Simulation summary

Sr₃Cu₂Zn₂As₄ (P3̄m1, trigonal)
functional: DFT (r2SCAN)
ΔEf: -0.89 eV/atom

PuGa2 (P6/mmm), +2.25% biaxial strain in the (11-20) plane
functional: DFT (PBEsol)
lattice strain perpendicular to the (112̄0) planes: -1.601 %

ordered Nb₀.₇₅Ta₀.₂₅O₂ (Pmmm, orthorhombic)
functional: DFT (PBEsol)
volume per atom: 11.7 Å³/atom

HfPd₉Ga₂ (P4/mmm, tetragonal), on the lattice of HfPd9Sn2
functional: HISS
density of states within about 0.4 eV of the Fermi energy: 0.353 states/eV per atom

Mn₃Ni (P4̄m2, tetragonal), on the lattice of Mn3Rh
functional: BEEF-vdW
magnetic moment: 0.00 μB/atom

CoNi4 (R-3m), -1.2% uniaxial strain along [0001]
functional: PBEsol+DMFT
calculated band gap: 0.00 eV

PtTi₄Al₅ (P4/m, tetragonal), -1.2% uniaxial strain along [001]
functional: DFT (PBEsol)
density of states within about 0.2 eV of the Fermi energy: 0.618 states/eV per atom
total energy per atom referenced to zero strain: 0.581 meV per atom
longitudinal stress in uniaxial tension (+) or compression (−): -0.796 GPa

ordered TiIn₀.₅Ga₀.₅ (P4/mmm, tetragonal)
functional: DFT (PBEsol)
K0: 117 GPa

SrCaZr₃O₈ (Cm, monoclinic)
functional: DFT (PBEsol)
wavenumber of the lowest-lying optical phonon at the Brillouin zone centre (negative if imaginary): 105.1 cm⁻¹
average ε∞: 4.005
direction-averaged n(0): 2.001

C₆H₄S₄ (P1̄, triclinic), at 1.5 GPa
functional: HSE06+D3
volume per atom: 13.3 Å³/atom
measured: C6H4S4 (P-1) at ambient pressure: volume = 14.46 Å³/atom (100 K, diffraction)

RbAg₂AuS₂ (C2/c, monoclinic)
functional: DFT (r2SCAN)
orientationally averaged effective hole mass (harmonic average): 0.547 mₑ
E_rel (reference: C2/m ordering, 67% unlike pairs): 0.604 meV per atom

C₂₀H₁₀N₂ (P1̄, triclinic), at 4 GPa
functional: r2SCAN+rVV10
orientationally averaged effective hole mass (harmonic average): 2.193 mₑ

CsCdAlP2 (C2/m)
functional: PET-MAD-S 1.6 (machine-learned potential)
G_VRH: 12.91 GPa
VRH Young's modulus: 34.04 GPa
Poisson's ratio νH in the Hill approximation: 0.318
polycrystalline P-wave velocity: 3.507 km s⁻¹
transverse acoustic velocity vT in polycrystalline form: 1.811 km s⁻¹
Debye temperature from elastic constants: 198.3 K

K₂SrTa₂O₇ (I4/mmm, tetragonal)
functional: DFT (r2SCAN)
orientationally averaged effective hole mass (harmonic average): 1.940 mₑ

YCuAl₄Ge₂ (R3̄m, rhombohedral)
functional: BEEF-vdW
calculated band gap: 0.00 eV

LaNi₂TaO₆ (R3, rhombohedral)
functional: hybrid DFT (HSE06)
Debye temperature from elastic constants: 420.9 K